First-principles data

monoclinic NbWS₅ in #11
functional: r2SCAN+rVV10
volume per atom: 19 A^3/atom

rhombohedral YHf₃N₃ in #160
functional: DFT-r2SCAN
volume per atom: 14 A^3/atom

orthorhombic NaLiCuOF₂ in #38
functional: DFT-r2SCAN
volume per atom: 10 A^3/atom

orthorhombic VPdSi in #62
functional: DFT-PBEsol
volume per atom: 14 A^3/atom

orthorhombic PtAlNbO₆ in #30
functional: DFT-r2SCAN
volume per atom: 10 A^3/atom

NiO in P63/mmc
functional: DFT-r2SCAN
volume per atom: 9 A^3/atom
measured: NiO (Fm-3m): volume 9.08 Å³/atom (diffraction)

mohite (Cu₂SnS₃)
functional: r2SCAN+rVV10
volume per atom: 20 A^3/atom
measured: volume 20.11 Å³/atom (diffraction)

orthorhombic BaTiS₃ in #62
functional: r2SCAN+rVV10
volume per atom: 23 A^3/atom
measured: BaTiS3 (P63/mmc): volume 22.92 Å³/atom (diffraction)

Ag2InI5 in C2
functional: DFT-r2SCAN
volume per atom: 40 A^3/atom

HfV6Rh in P1
functional: DFT-r2SCAN
volume per atom: 14 A^3/atom

monoclinic BiMnO₃ in #15
functional: r2SCAN+U
volume per atom: 12 A^3/atom

monoclinic Ge₃SiO₈ in #12
functional: DFT-r2SCAN
volume per atom: 9 A^3/atom

monoclinic FeSb₃O₆ in #9
functional: r2SCAN+U+rVV10
volume per atom: 15 A^3/atom

monoclinic TcClF₃ in #7
functional: r2SCAN+rVV10
volume per atom: 17 A^3/atom

tetragonal CoNi₂P in #82
functional: r2SCAN+rVV10
volume per atom: 10 A^3/atom

monoclinic Mg₂(SO₄)S in #12
functional: r2SCAN+rVV10
volume per atom: 13 A^3/atom

orthorhombic Y₂CoSnO₆ in #26
functional: r2SCAN+U+rVV10
volume per atom: 13 A^3/atom

rhombohedral BaY₂Mg₂C₃ in #166
functional: DFT-r2SCAN
volume per atom: 19 A^3/atom

monoclinic AlTa₃N₆ in #8
functional: DFT-r2SCAN
volume per atom: 13 A^3/atom

In2B in P-1, no spin
functional: DFT-r2SCAN
volume per atom: 22 A^3/atom

SrBiNbO5 in P21/c
functional: DFT-r2SCAN
volume per atom: 16 A^3/atom

tetragonal Cu₂CrO₅ in #88
functional: r2SCAN+U
volume per atom: 11 A^3/atom

tetragonal LiPt₂Al in #123
functional: DFT-r2SCAN
volume per atom: 13 A^3/atom

orthorhombic Ru₃Ge₂ in #62
functional: DFT-r2SCAN
volume per atom: 14 A^3/atom